Simulation summary

| Compound | Symmetry | System | Theory | Remark | Result | experiment |
|---|---|---|---|---|---|---|
| RuNi₇Si₄ | P3̄m1 | - | WC | doubtful: it includes the strain energy of another functional's geometry | formation energy -0.52 eV per atom | - |
| ordered In₀.₁₂₅Ga₀.₈₇₅As | P3m1 | - | PBE0@PBE | - | calculated smallest direct gap 1.638 eV | - |
| Zn | R3̄m | - | PET-MAD-S 1.6 (machine-learned potential) | doubtful: it relaxed to a cell whose proportions differ from the given one's by over 8% | elastic constant C11 64.38 GPa; elastic constant C12 78.99 GPa; elastic constant C13 68.83 GPa; elastic constant C33 79.65 GPa; elastic constant C44 -16.08 GPa | - |
| CuCNTe | R3m | - | B3LYP | - | calculated smallest direct gap 2.882 eV | - |
| ordered Rb₀.₅K₀.₅Cl | P4/mmm | +1.5% axial strain in the [100] direction | r2SCAN | - | lowest optical phonon at the zone centre (negative if imaginary) 45.50 cm⁻¹; mean electronic relative permittivity 2.237; long-wavelength refractive index (mean over directions) 1.496 | - |
| Ta₂O₅ | Cmmm | - | HSE06@PBE | - | calculated smallest direct gap 4.596 eV | Ta2O5 (Amm2): band gap 4.0 eV (powder, diffuse reflectance) |
| ordered InAl₀.₅Ga₀.₅Se₃ | R3 | - | PBEsol | doubtful | density of states within about 0.2 eV of the Fermi level 0.015 states/eV per atom | - |
| TaVO5 | C2/m | +2% biaxial strain in the (001) plane | PBE | - | lattice constant a 8.312 Å; lattice constant b 6.668 Å; lattice constant c 8.475 Å; density 4.454 g/cm³; mean distance to the nearest neighbour 1.797 Å; shortest distance from Ta to its first shell of neighbours 1.845 Å | - |
| CaMg4Sc | F-43m | - | PBEsol | - | density 2.012 g/cm³; mean distance to the nearest neighbour 3.143 Å; lattice constant a 8.442 Å; mean distance from the Sc site to its 16 nearest neighbours 3.537 Å | - |
| Nb₃Mo₃Al₂ | Pmm2 | - | revTPSS | - | density of states within about 0.2 eV of the Fermi level 0.916 states/eV per atom | - |
| RuW₂NbO₈ | Cmmm | at a pressure of 3 GPa | PBEsol | doubtful | density of states within about 0.4 eV of the Fermi level 0.310 states/eV per atom | - |
| TiYAl₂O₆ | I4̄2m | - | PBEsol | without LO-TO splitting | highest zone-center phonon frequency 807 cm⁻¹ | - |
| HfTiS4 | P2/m | at 1 GPa | PBE+D3(BJ) | - | calculated band gap 0.00 eV | - |
| TaVCN | Pmm2 | -0.75% axial strain in the [100] direction | MACE-MPA-0 (machine-learned potential) | - | volume 10.1 Å³ per atom | - |
| CuAuNiGa | F4̄3m | - | PBE | - | formation energy -0.11 eV per atom | - |
| IrPd₃Si₄ | Pm | - | PBEsol | - | formation energy -0.67 eV per atom | - |
| ordered AlP₀.₈₇₅As₀.₁₂₅ | Cm | +2% isotropic strain within the (010) plane | PBEsol | - | energy relative to the unstrained cell 8.500 meV/atom; mean in-plane stress, positive in tension 3.174 GPa | - |
| HfZrSnS6 | P3m1 | - | LDA | - | mean electron effective mass 0.48 electron masses | - |
| YPtBi | F-43m | -4.5% biaxial strain in the (111) plane | revPBE | without LO-TO splitting | highest zone-center phonon frequency 168 cm⁻¹ | - |
| ordered Mg₀.₇₅Zn₀.₂₅O | Pmmm | -1% axial strain in the [100] direction | PBEsol | - | volume 9.4 Å³ per atom | - |
| ordered Ge₀.₁₂₅Si₀.₈₇₅ | Amm2 | - | PBEsol | - | hole mass (harmonic mean over directions) 0.201 m_e | - |
| Sr₆N₂BiAs | Fm3̄m | - | PBE | - | calculated band gap 0.36 eV | - |
| ordered Hf₀.₅Zr₀.₅O₂ | Pc | +3% isotropic strain within the (001) plane | GLLB-SC | doubtful | hole mass (harmonic mean over directions) 3.472 m_e | - |
| NiCl₂ | R3̄m | at the lattice parameters of NiBr₂ | LDA+U | - | net magnetic moment 0.67 μB per atom | - |